## Yb3AgIn2 (No. 164)
r2SCAN results
bulk modulus B_0: 49 GPa

## zircon-type LuPO4 (I41/amd)
r2SCAN results
bulk modulus B_0: 163 GPa
experimental value: bulk modulus = 169.3 GPa (Hill average of elastic constants measured by Brillouin scattering)

## Na2GeTeO6 (No. 163)
r2SCAN results
bulk modulus B_0: 94 GPa

## Mo4CoB3 (No. 140)
r2SCAN results
bulk modulus B_0: 317 GPa

## MgCN2 (magnesium carbodiimide) (No. 122)
PBE results
bulk modulus B_0: 234 GPa

## La2RhTl8 (No. 123)
r2SCAN results
bulk modulus B_0: 57 GPa

## NiPdIn2 (C2/m)
r2SCAN results
bulk modulus B_0: 110 GPa

## LaAu2 (No. 191)
r2SCAN results
bulk modulus B_0: 84 GPa